orthorhombic MnErSi (#62) was studied in r2SCAN (remark: 4f moments left out), where its net moment equals 0.00 μB per atom.
triclinic HAsO3 (#2) was studied in diffusion Monte Carlo on cohesion (with LDA's fixed nodes), where its cohesive energy by diffusion Monte Carlo equals 3.93 eV per atom.
Within r2SCAN, rhombohedral Fe6Ta7 (#166) is found to have a net moment of 0.00 μB per atom.
monoclinic SnAg2TeSe2 (#9) was studied in r²SCAN+rVV10, where its net moment equals 0.00 μB per atom.
The (0001) surface of GaS (R-3m) was studied in r²SCAN+rVV10, where its ionization potential equals 6.13 eV. Experimentally, GaS (P63/mmc) has an ionisation energy of 6.5 eV (ultraviolet photoemission in ultrahigh vacuum).
K2Na2ZnP2 (R-3m) was studied in r²SCAN, harmonic, where its lowest optical phonon at Γ (negative if imaginary) by r2SCAN equals 57 cm⁻¹, its highest phonon at Γ without the LO shift by r2SCAN equals 420 cm⁻¹, its lowest phonon among the waves that double the cell (negative if imaginary) by r2SCAN equals 22 cm⁻¹, its most imaginary phonon (negative, or 0 if there is none) by r2SCAN equals 0 cm⁻¹, its top of the phonon spectrum by r2SCAN equals 453 cm⁻¹ and its mean phonon frequency by r2SCAN equals 143 cm⁻¹.
rhombohedral TeS2 (#166) was studied in a photovoltaic cell's simulation (drift-diffusion, with HSE06's gap and AMSET on r²SCAN's bands), where its cell efficiency under the laser at 520 nm equals 8.08 %, its fill factor under the laser at 520 nm equals 63 %, its short-circuit current per watt under the laser at 520 nm equals 418 mA/W and its open-circuit voltage under the laser at 520 nm equals 0.31 V.
triclinic Fe9O10 (#2) was studied in r²SCAN+U, where its gain of a non-collinear order over the lowest collinear one equals 0.0 meV per magnetic atom, its gain of a non-collinear order with the crystal held equals 1.4 meV per magnetic atom, its gain of a non-coplanar order over the lowest flat or collinear one equals 0.0 meV per magnetic atom, its gain of the lowest order found, collinear or not, over the try's own equals 5.1 meV per magnetic atom, its net moment per magnetic atom with spins free to turn equals 0.00 μB and its magnetisation with spins free to turn equals 0.00 T.
orthorhombic AuK2P (#63) was studied in AFQMC on cohesion (against r²SCAN+rVV10), where its correction by AFQMC to the cohesive energy equals -0.16 eV per atom.
tetragonal IrSr2N2 (#139) was studied in r2SCAN, where its largest atomic moment equals 0.21 μB, its magnetisation equals 0.00 T, its size of the spin polarisation at Fermi level equals 0.00 % and its lead of parallel spins over the best other order equals -5 meV per magnetic atom.
rhombohedral MoV3O6 (#146) was studied in r²SCAN+U, where its net moment per magnetic atom with spins free to turn equals 0.00 μB.
monoclinic Sc2Se2S (#12) was studied in r2SCAN, where its energy of formation equals -2.04 eV per atom.
Within r2SCAN, tetragonal Al2BeSiN4 (#82) is found to have a density of 3.26 g/cm³, an energy above competing phases of 39 meV/atom and a cohesive energy of 5.83 eV/atom.
orthorhombic ZnPd5Mn2 (#55) was studied in r2SCAN, where its volume equals 14.6 Å³ per atom.
Within HSE06, Sc2V3O8 (C2/m) is found to have a volume of 10.8 Å³ per atom.
Ba8As5H (I-4) was studied in derived from diffusion Monte Carlo on cohesion (with LDA's fixed nodes) and from the RPA on formation and cohesion (on r²SCAN's orbitals), where its shortfall of the RPA's cohesive energy equals 0.07 eV per atom.